First-principles data

| Crystal | Symmetry | Theory | Calculated E_gap [eV] | lab value |
|---|---|---|---|---|
| In2Al2GaN4As | Imm2, orthorhombic | hybrid DFT (HSE06) | 0.00 | - |
| GeSe2O6 | P21/c, monoclinic | PBEsol0 | 6.52 | band gap = 5.27 eV (powder, optical diffuse reflectance) |